First-principles data

Cd2NF (R-3m), (11-20) surface, 6.9 Å film / PET-MAD-S 1.6 (machine-learned potential) / E_surf 1.05 J m-2
polar orthorhombic ZrO2 (010) surface, film thickness 5.1 Å / DFT (PBE) / VBM depth below vacuum 7.20 eV
trigonal ordered Cs0.5Li1.5S (P-3m1, #164) / rev-vdW-DF2 / computed E_g 2.54 eV
monoclinic ordered Na0.5Li0.5NbBr6 (Pc, #7), 2D sheet, number of layers: 1 / DFT (PBE) (remark: doubtful: it includes the strain energy of another functional's geometry) / formation energy -1.15 eV per atom
monoclinic SnTiHf2S8 (Pm, #6), 2D sheet, N = 2 layers / PBE+D3(BJ) / cleavage energy 0.41 J m-2
tetragonal Li3Cl2Br (I4/mmm, #139) / GW (G₀W₀@PBE) / computed E_g 8.19 eV
CaZn2Sb2 (P-3m1) / vdW-DF-cx / D(E) averaged from about 0.4 eV below to about 0.4 eV above E_F 0.039 states/eV per atom
orthorhombic NbTaCTe (100) surface (Imm2, #44), film thickness 8.0 Å / vdW-DF-cx / D(E) averaged from about 0.2 eV below to about 0.2 eV above E_F 0.526 states/eV per atom
B20 NiSi (P213) / r2SCAN meta-GGA / D(E) averaged from about 0.2 eV below to about 0.2 eV above E_F 0.309 states/eV per atom
Sn3GeO8 (Immm) / DFT-LDA / lattice parameter along the a axis 6.237 Å / b-axis length 6.569 Å / lattice constant c 6.585 Å
orthorhombic ordered Ta0.25Nb0.75N (100) surface (Imm2, #44), film thickness 4.4 Å / DFT (PBEsol) / E_surf 3.30 J m-2
α-Mg3Bi2 (P-3m1), (11-20) surface, 4.7 Å film / DFT (PBEsol) / VBM depth below vacuum 4.55 eV
rhombohedral GeSb2STe3 (R3m, #160) / r2SCAN+rVV10 / computed largest gap near E_F 0.275 eV / computed energy gap between occupied and unoccupied states 0.275 eV
HfPtSi (Pnma) / DFT (PBEsol) / formation energy -1.17 eV per atom
rhombohedral NiBr2 (R-3m, #166), 2D sheet, N = 4 layers / PBE+D3(BJ) / VBM depth below vacuum 5.90 eV
vacancy-ordered double perovskite Cs2SnCl6 (Fm-3m) / HSE06@PBE / computed E_g 4.03 eV [measured: optical gap = 4.39 eV (powder, UV-vis absorption edge)]
TaS2, sheet / rev-vdW-DF2 / D(E) averaged from about 0.4 eV below to about 0.4 eV above E_F 0.461 states/eV per atom
FeB-type HfSi (100) surface, film thickness 10.2 Å / DFT-LDA / E_surf 2.81 J m-2
zinc-blende CdTe (F-43m, #216), Hg atom occupying a Cd lattice site, 1 out of 16 / PET-OMat-S (machine-learned potential) / ΔE_sub 0.63 eV
MnSb (P63/mmc) / PET-OMat-S (machine-learned potential) / average volume per atom 20.1 Å³ per atom [measured: volume = 21.26 Å³/atom (diffraction)]
monoclinic ZnMg5O6 (C2/m, #12) / HSE06@PBE / computed largest gap near E_F 5.496 eV / computed energy gap between occupied and unoccupied states 5.496 eV
SnPtS4 (C2/m), sheet, 3 layers / DFT (PBE) / E_vac − E_CBM 5.17 eV
cubic Cs2GeI6 (111) surface (Fm-3m, #225), film thickness 13.1 Å / DFT (PBEsol) / work function Φ 5.48 eV
orthorhombic ordered Hf0.25Zr0.75O2 (Pmm2, #25), neutral F interstitial defect, pure-element reservoirs, 24-atom supercell / SevenNet-0 (machine-learned potential) / formation energy 0.11 eV